compound  space group  theory  remark  result  lab value
HfHg2Br6  P-1  HSE06 hybrid DFT  -  calculated E_g (direct) 3.28 eV; calculated SOC-corrected band gap 3.01 eV  -
Al5LiSb5I  Pmn2_1  HSE06 hybrid DFT  -  calculated E_g (direct) 1.86 eV  -
Al3YC3  R3m  HSE06 hybrid DFT  -  calculated E_g (direct) 1.62 eV; calculated SOC-corrected band gap 0.76 eV  -
CaLiAs  P-62m  HSE06 hybrid DFT  -  calculated E_g (direct) 1.97 eV; calculated SOC-corrected band gap 1.91 eV  -
ordered Hf0.5Ti0.5O2  P2_12_12  HSE06 hybrid DFT  -  calculated E_g (direct) 4.34 eV  -
Li2Te2O5  P21/c  HSE06 hybrid DFT  -  calculated E_g (direct) 4.60 eV  -
Ba3O2(O2)  I4/mmm  HSE06 hybrid DFT  -  calculated E_g (direct) 3.05 eV; calculated SOC-corrected band gap 2.68 eV  -
CuBS2  Pca21  HSE06 hybrid DFT  -  calculated E_g (direct) 3.10 eV  CuBS2 (I-42d): band gap 3.61 eV (powder, UV-Vis diffuse reflectance)
cubic Sn2K2O3  -  HSE06 hybrid DFT  -  calculated E_g (direct) 1.89 eV; calculated SOC-corrected band gap 1.76 eV  -
Re2O7  P2_1/m  HSE06 hybrid DFT  -  calculated E_g (direct) 4.17 eV  -
Cd4Mg11Li2Ge2Te18  C222  r2SCAN meta-GGA  -  calculated E_g (direct) 1.61 eV  -
Zn5Ba4As4O3  Pmna  r2SCAN meta-GGA  -  calculated E_g (direct) 0.52 eV  -
Ag2PbSe3  Cc  HSE06 hybrid DFT  -  calculated E_g (direct) 0.10 eV; calculated SOC-corrected band gap 0.00 eV  -
Bi2La4Te3  P-3m1  r2SCAN+D4  -  calculated E_g (direct) 1.08 eV  -
Th2Ga2O7  Fd-3m  HSE06 hybrid DFT  -  calculated E_g (direct) 4.64 eV  -
AlI3  P2_1/c  HSE06 hybrid DFT  -  calculated E_g (direct) 4.01 eV; calculated SOC-corrected band gap 3.75 eV  -
InZn2AgS4  I-42m  HSE06 hybrid DFT  -  calculated E_g (direct) 2.18 eV  -
VNbO2F6  Cm  HSE06 hybrid DFT  -  calculated E_g (direct) 4.37 eV; calculated SOC-corrected band gap 4.37 eV  -
CsMg6BF16  C2/m  HSE06 hybrid DFT  -  calculated E_g (direct) 8.51 eV  -
BaGeO3  Pnma  r2SCAN meta-GGA  -  calculated E_g (direct) 4.13 eV  -
ordered CdSe0.2S0.8  I4/m  HSE06 hybrid DFT  -  calculated E_g (direct) 1.30 eV; calculated SOC-corrected band gap 0.97 eV  -
TbKCl4  P4/nbm  HSE06 hybrid DFT  4f levels left out  calculated E_g (direct) 4.79 eV  -
HfMg2Te4  P4_122  HSE06 hybrid DFT  -  calculated E_g (direct) 1.05 eV  -
W3PtCdSe12  P312  HSE06+D3  -  calculated E_g (direct) 1.28 eV; calculated SOC-corrected band gap 1.06 eV; ρ_calc 5.05 g/cc; energy above the convex hull of competing phases 483 meV per atom  -
GaSr4NaAs2Te3  C2/c  HSE06 hybrid DFT  -  calculated E_g (direct) 1.89 eV; calculated SOC-corrected band gap 1.74 eV  -
ordered Sn0.5Ge8.5As  I-4  r2SCAN+rVV10  -  calculated E_g (direct) 0.39 eV; calculated SOC-corrected band gap 0.30 eV  -
K3BP2  P4/mbm  HSE06 hybrid DFT  -  calculated E_g (direct) 1.76 eV  -
orthorhombic InLaO3  -  r2SCANh  -  calculated E_g (direct) 4.33 eV; calculated SOC-corrected band gap 4.33 eV; ρ_calc 7.17 g/cc; energy above the convex hull of competing phases -36 meV per atom  -
GaOF  Pmmn  HSE06 hybrid DFT  -  calculated E_g (direct) 5.08 eV; calculated SOC-corrected band gap 5.08 eV  -
Bi2Po3  C2/m  HSE06 hybrid DFT  -  calculated E_g (direct) 0.52 eV  -
RbH3C4O4Cl4  P-1  HSE06+D3  -  calculated E_g (direct) 5.84 eV; calculated SOC-corrected band gap 5.78 eV; ρ_calc 2.25 g/cc; energy above the convex hull of competing phases 183 meV per atom  -
Ag4TeO5  C2/c  HSE06 hybrid DFT  -  calculated E_g (direct) 0.94 eV  -